r²SCAN run on PbSiC2 in No. 38 finished: V/N = 16.5 Å^3/atom
HSE run on TiTaAlN in No. 187, neutral Ti-on-Ta antisite, relative to the pure elements, supercell of 32 atoms (remark: doubtful: it includes the strain energy of another functional's geometry) finished: energy of formation = -1.21 eV
HISS run on SrI2 in No. 166, 2D sheet, 1 ML finished: theoretical direct band gap = 5.998 eV, direction-averaged hole mass mh (harmonic mean) = 0.740 m₀
OFR2 run on Hf2FeCo3Ni3 in P1 (remark: doubtful: it includes the strain energy of another functional's geometry) finished: formation energy from the elements = -0.31 eV per atom
HSE run on pyrite-type PbO2, Co-on-Pb substitution, on 1 of 8 sublattice sites (remark: doubtful) finished: net magnetic moment of the simulation cell (spin only) = 1 μ_B, largest atomic spin magnetic moment = 1.176 μ_B
MACE-MPA-0 (machine-learned potential) run on V2WFe in No. 225 finished: K0 = 268 GPa
vdW-DF2 run on L12 Pt3Sn (remark: doubtful: it includes the strain energy of another functional's geometry) finished: formation energy from the elements = -0.08 eV per atom [expt.: formation enthalpy -200 kJ/mol (give or take 0.022, at 298 K, by direct calorimetry)]
HSE run on Tl5In3Te4 in No. 156 finished: theoretical band-gap energy = 0.00 eV
HSE run on Ca3PtZn3 in No. 2, Fe-on-Pt substitution, on 1 of 4 sublattice sites (remark: doubtful: it includes the strain energy of another functional's geometry) finished: ΔE_sub = 3.01 eV
GGA-PBEsol run on ScInN2 in No. 15, C-on-N substitution (next to 3 In and 3 Sc), on 1 of 16 sublattice sites finished: theoretical widest band gap in the vicinity of the Fermi level = 1.387 eV, theoretical ε(lowest unoccupied) − ε(highest occupied) = 0.000 eV
r²SCAN run on Hf2TiAl3 (10-10) surface in No. 194, film thickness 4.6 Å finished: work function φ = 3.94 eV
HISS run on Cu2ZrS3, 2D sheet finished: theoretical widest band gap in the vicinity of the Fermi level = 1.867 eV, theoretical ε(lowest unoccupied) − ε(highest occupied) = 1.867 eV
HSE run on Ra2SrPtO6 in No. 225 finished: theoretical band-gap energy = 0.00 eV
MS2 run on SrPdNiSb2 in P4/nmm, neutral Ni-on-Pd antisite, 30-atom cell finished: electronic density of states near the Fermi level (within about 0.4 eV) = 0.538 states/eV per atom
SevenNet-l3i5 (machine-learned potential) run on TlHgInBrCl5 in No. 1 finished: G_Hill = 4.45 GPa, E_Hill = 11.80 GPa, highest zone-center phonon frequency of the computed cell = 254.2 cm-1, enthalpy of mixing ΔH_mix from the P312 end members TlHgInCl6 and TlHgInBr6 = -3.683 meV atom⁻¹, Poisson's ratio (Voigt–Reuss–Hill average) = 0.325, longitudinal wave velocity of the polycrystalline aggregate = 1.999 km/s
GGA-PBEsol run on AgCuAl6 in No. 225, neutral Ag vacancy, periodic cell with 32 atoms (remark: doubtful) finished: electronic density of states near the Fermi level (within about 0.4 eV) = 0.383 states/eV per atom
HISS run on Rb2CaBr4 (100) surface in No. 12, film thickness 12.2 Å finished: ionization potential = 7.10 eV
r2SCAN+rVV10 run on TiCoSn in Pnma, (010) surface, 8.1 Å film finished: work function φ = 4.25 eV
r2SCAN+SOC run on SrAg2BiF8 in P-1, neutral Ag interstitial, 36-atom cell (remark: doubtful: the average over energy may be far from the value at the Fermi level itself, and can even change the other way) finished: electronic density of states near the Fermi level (within about 0.4 eV) = 0.527 states/eV per atom
DFT-LDA run on Mn3Co2Te6 in No. 148 finished: electronic density of states near the Fermi level (within about 0.4 eV) = 0.868 states/eV per atom, spin polarization near the Fermi level = -16.10 %, largest atomic spin magnetic moment = 2.997 μ_B
HSE run on CdZn4S2Te3 (010) surface in No. 8, film thickness 6.2 Å finished: average nearest-neighbour interatomic distance = 2.417 Å, film thickness measured between the outermost atomic centers = 4.743 Å, minimum atomic pair distance r_min = 2.266 Å
HSE run on Ti6Al2N in No. 225, vanadium-on-Ti substitution, on 1 of 24 sublattice sites (remark: doubtful: the cells may differ in a second way, such as a distortion that only some of them made, so their differences needn't come from the stated change) finished: ΔE_sub = -0.12 eV
r²SCAN run on LiSrZnF6 in No. 149, neutral Li self-interstitial, relative to the pure elements, supercell of 27 atoms finished: energy of formation = -6.25 eV
AM05 run on Sr2Ca in No. 139 (remark: doubtful: it includes the strain energy of another functional's geometry) finished: formation energy from the elements = 0.06 eV per atom
MACE-MPA-0 (machine-learned potential) run on Zn7Se6Te in No. 44, neutral Se vacancy (site 1 of 3), relative to the pure elements, supercell of 28 atoms finished: energy of formation = 3.47 eV
DFT-LDA run on Cs2K2HgSb2 in No. 166 finished: direction-averaged hole mass mh (harmonic mean) = 1.159 m₀
r²SCAN run on Ir4Ni in I4/m, (100) surface, 11.9 Å film finished: work function φ = 5.01 eV
r²SCAN run on Sb4Se3Te3, neutral Te vacancy (site 1 of 3) in a sheet, periodic cell with 20 atoms (remark: doubtful) finished: electron affinity χ = 4.56 eV
r²SCAN run on V2Au (001) surface in No. 12, film thickness 5.9 Å finished: electronic density of states near the Fermi level (within about 0.2 eV) = 0.813 states/eV per atom
GGA-PBEsol run on La4PtSeS2 in No. 74 finished: V/N = 25.9 Å^3/atom
TM run on Ba3ScZr2O9 in No. 164 finished: electronic density of states near the Fermi level (within about 0.4 eV) = 0.603 states/eV per atom
r²SCAN run on HfTiN2 in No. 194 finished: unit cell dimension a = 3.094 Å, c-axis lattice parameter = 10.31 Å, theoretical density = 9.881 g/cc, average nearest-neighbour interatomic distance = 2.197 Å, minimum atomic pair distance r_min = 2.191 Å